First-principles data

Nb<sub>3</sub>RuN<sub>4</sub> [P3m1], Sn atom occupying a Nb lattice site (site 1 of 3), under -0.75% of biaxial strain in the (0001) plane, 16.7% Sn by DFT (PBE) → mean density of states in a window of roughly ±0.4 eV centred on E<sub>F</sub> 0.455 states/eV per atom
Pb<sub>2</sub>PF [R-3m], S atom occupying a P lattice site, 12.5% S by DFT (PBE) (remark: doubtful) → mean density of states in a window of roughly ±0.4 eV centred on E<sub>F</sub> 0.144 states/eV per atom
NaLiSb<sub>2</sub>Se<sub>4</sub> (010) surface [Cm], 11.5 Å film by DFT-LDA (remark: doubtful: it includes the strain energy of another functional's geometry) → surface energy σ 0.3 J m-2
argutite (GeO<sub>2</sub>), (100) slab, 11.2 Å film by RPBE → ionization potential (IP) 8.2 eV
2H beta-GaSe by hybrid DFT (HSE06) → calculated smallest direct gap 1.713 eV; vs measured: smallest direct gap 1.97 eV (powder, diffuse reflectance)
Ge<sub>3</sub>SiO<sub>8</sub> [R-3], Al atom occupying a Ge lattice site, 1 in 6 by DFT (r2SCAN) → energy of substitution -2.4 eV
Ru<sub>2</sub>NiCu [R-3m] by PET-OMat-S (machine-learned potential) → lowest zone-centre optic mode frequency (negative when imaginary) 84.72 cm-1
HfTaNbC<sub>3</sub> (010) surface [Imm2], 11.2 Å film by DFT (PBEsol) → work function 3.5 eV
wurtzite ZnS [P63mc], (11-20) surface, 9.5 Å film by DFT (PBEsol) → ionization potential (IP) 6.1 eV; vs measured: ZnS (phase not stated): ionisation energy 7.5 eV
monoclinic HfO<sub>2</sub> (001) surface, 7.9 Å film by HSE06+D3(BJ) → calculated E<sub>g</sub> 5.9 eV; vs measured: bulk HfO2 (monoclinic, P21/c): band gap 5.7 eV
hcp Pb (0001) surface, 8.8 Å film by PET-MAD-S 1.6 (machine-learned potential) → surface energy σ 0.4 J m-2; vs measured: Pb (Fm-3m): mean surface energy 0.62 J/m² (high temperature, near melting point)
LaSi2TaO8 [I-4m2] by PW91 (remark: doubtful: it includes the strain energy of another functional's geometry) → formation energy from the elements -2.8 eV per atom
Nb<sub>6</sub>BiSb [Pm-3], neutral vacant Sb site, 32-atom cell by DFT (PBEsol) (remark: doubtful) → mean density of states in a window of roughly ±0.4 eV centred on E<sub>F</sub> 0.864 states/eV per atom
Pd5CdAs [P4/mmm] by DFT (PBE) → mean density of states in a window of roughly ±0.4 eV centred on E<sub>F</sub> 0.381 states/eV per atom
Hf<sub>3</sub>S<sub>5</sub>Se [R3], ultrathin sheet, 1 layer by DFT (r2SCAN) → hole conductivity effective mass (directional harmonic mean) 0.261 m0
V<sub>10</sub>B<sub>4</sub>PbSi [I422] by DFT (PBEsol) → V/N 12 A^3/atom
WMoSe<sub>4</sub> [Pmma], ultrathin sheet, 2 layers by PBE+D3(BJ) → cleavage energy 0.6 J m-2
AgIn (11-20) surface [P3m1], 9.8 Å film by DFT (PBE) → mean distance to the closest neighbouring atom 2.874 Å, vertical distance between the film's topmost and bottommost nuclei 8.262 Å, separation of the closest pair of atoms 2.802 Å
TaAsBr, ultrathin sheet by DFT (r2SCAN) (remark: doubtful) → mean density of states in a window of roughly ±0.4 eV centred on E<sub>F</sub> 0.655 states/eV per atom
Pb<sub>4</sub>SnS<sub>2</sub>Te<sub>3</sub> [R-3m] by DFT (r2SCAN) → average electron effective mass 0.21 m0
WZrS3Te, sheet by DFT (PBEsol) (remark: doubtful) → work function 5.3 eV
HfTiO<sub>4</sub> [Pc] by DFT (PBEsol) → calculated smallest direct gap 2.446 eV
Zn<sub>2</sub>SSe [R3m], neutral vacant Zn site (next to 4 S), 32-atom cell by PBE0 (remark: doubtful: the moment doesn't fit the electron count, so bands are partly filled on this k-mesh) → calculated largest energy gap near the Fermi level 2.479 eV, calculated E<sub>LUMO</sub> − E<sub>HOMO</sub> 0.000 eV, net spin magnetisation per cell 0.750 μB, largest local magnetic moment (spin contribution) 0.234 μB
WNb (100) surface [Cmmm], 11.2 Å film by WC (remark: doubtful: it includes the strain energy of another functional's geometry) → surface energy σ 3.6 J m-2